Calculated properties

Formula, Symmetry, System, Method, Remark, Result, observed
Al2AgCo, "P4/mmm, #123", FM spin arrangement, PBEsol, -, density of states N(E) averaged over approximately E_F ± 0.4 eV 0.378 states/eV per atom; spin polarization ratio near the Fermi energy 3.09 %; maximum local spin moment 0.533 Bohr magnetons, -
TiW3S7Se, "P3m1, #156", -, rev-vdW-DF2, -, density of states N(E) averaged over approximately E_F ± 0.4 eV 0.160 states/eV per atom, -
PdCo, "P4/mmm, #123", FM spin arrangement, PBE, -, density of states N(E) averaged over approximately E_F ± 0.4 eV 1.247 states/eV per atom; spin polarization ratio near the Fermi energy -74.22 %; maximum local spin moment 1.927 Bohr magnetons, "PdCo (alloy, Fm-3m): ordered moment = 2 μB (for Co, neutron diffuse scattering)"
InAgO, Cmme, -, MS2, -, density of states N(E) averaged over approximately E_F ± 0.4 eV 0.133 states/eV per atom, -
ZrNi6Si6, P6/mmm, +1.5% uniaxial strain along [0001], revTPSS, -, density of states N(E) averaged over approximately E_F ± 0.4 eV 0.585 states/eV per atom, -
Na2PF, P3, -1.5% uniaxial strain along [0001], AM05, -, density of states N(E) averaged over approximately E_F ± 0.4 eV 0.396 states/eV per atom, -
W3NbS7Se, "Cm, #8", "+2% [100] uniaxial strain, lateral dimensions fixed", vdW-DF2, -, density of states N(E) averaged over approximately E_F ± 0.4 eV 0.240 states/eV per atom, -
Sn3VS7Se, "P3m1, #156", "(0001)-plane biaxial strain: +2%, cell clamped out of plane", rev-vdW-DF2, -, density of states N(E) averaged over approximately E_F ± 0.4 eV 0.319 states/eV per atom; spin polarization ratio near the Fermi energy 70.43 %; maximum local spin moment 1.324 Bohr magnetons; total energy per atom referenced to zero strain 7.081 meV/atom; direction-averaged in-plane stress σ_ip (positive for tension) 2.476 GPa, -
V2S3Se, "P-3m1, #164", -, PBE+D3(BJ), -, density of states N(E) averaged over approximately E_F ± 0.4 eV 0.503 states/eV per atom; spin polarization ratio near the Fermi energy -14.97 %; maximum local spin moment 0.771 Bohr magnetons; ΔE vs. P3m1 order 0.386 meV/atom, -
Zn6AuNi5, "Pmmm, #47", -1% uniaxial deformation along [100], PW91, -, density of states N(E) averaged over approximately E_F ± 0.4 eV 0.344 states/eV per atom, -
LiCs2Te3, "Cmcm, #63", -, PW91, doubtful, density of states N(E) averaged over approximately E_F ± 0.4 eV 0.434 states/eV per atom, -
SnSi7C4Ge4, "P3m1, #156", under 5 GPa, r²SCAN, "doubtful: the cells may differ in a second way, such as a distortion that only some of them made, so their differences needn't come from the stated change", density of states N(E) averaged over approximately E_F ± 0.4 eV 0.264 states/eV per atom, -
CoYSrO4, "I4mm, #107", -, PW91, -, density of states N(E) averaged over approximately E_F ± 0.4 eV 0.273 states/eV per atom, -
InLi3O2, Cmce, -, PBEsol, -, density of states N(E) averaged over approximately E_F ± 0.4 eV 0.354 states/eV per atom, -
Sc5Y2N7, "Immm, #71", +3% [010]/[001] shear strain, PBEsol, -, density of states N(E) averaged over approximately E_F ± 0.4 eV 0.043 states/eV per atom; total energy per atom referenced to zero strain 4.973 meV/atom; shear component of the stress tensor 4.385 GPa, -
ThCr2Si2-type LaCo2P2, I4/mmm, spins alternating (100) planes, PBE, -, density of states N(E) averaged over approximately E_F ± 0.4 eV 0.842 states/eV per atom; maximum local spin moment 0.000 Bohr magnetons; E − E(FM start) 29.98 meV per Co atom, "LaCo2P2 (tetragonal ThCr2Si2-type, I4/mmm): ordered moment = 0.44 μB (for Co, neutron powder diffraction)"
WSn2TeS8, "Pmm2, #25", -, PBEsol, "doubtful: the cells may differ in a second way, such as a distortion that only some of them made, so their differences needn't come from the stated change", density of states N(E) averaged over approximately E_F ± 0.4 eV 0.299 states/eV per atom, -
Pb3HfNb2O9, Cmmm, -2% biaxial strain in the (001) plane, WC, -, density of states N(E) averaged over approximately E_F ± 0.4 eV 0.300 states/eV per atom; total energy per atom referenced to zero strain 14.20 meV/atom; direction-averaged in-plane stress σ_ip (positive for tension) -8.889 GPa, -
HfZr2TiSi8, Amm2, -, PBEsol, -, density of states N(E) averaged over approximately E_F ± 0.4 eV 0.259 states/eV per atom, -
SnSSe, "Imm2, #44", -, PBE+D3(BJ), -, density of states N(E) averaged over approximately E_F ± 0.4 eV 0.391 states/eV per atom, -
Ni9Fe2Mn, "P4/mmm, #123", +1% equibiaxial strain in (001), PBE, -, density of states N(E) averaged over approximately E_F ± 0.4 eV 0.810 states/eV per atom; spin polarization ratio near the Fermi energy -34.31 %; maximum local spin moment 3.144 Bohr magnetons, -
CoRh, "P3m1, #156", "P3m1 configuration, 12% heteroatomic pairs", PW91, -, density of states N(E) averaged over approximately E_F ± 0.4 eV 1.272 states/eV per atom; spin polarization ratio near the Fermi energy -21.64 %; maximum local spin moment 1.731 Bohr magnetons, -
HfZrNb2O8, Pmm2, "+1% biaxial strain in the (001) plane, other dimensions held", PW91, "doubtful: the average over energy may be far from the value at the Fermi level itself, and can even change the other way", density of states N(E) averaged over approximately E_F ± 0.4 eV 0.501 states/eV per atom, -
TiMo2NbO8, Cmmm, at 4 GPa, r²SCAN, -, density of states N(E) averaged over approximately E_F ± 0.4 eV 0.403 states/eV per atom, -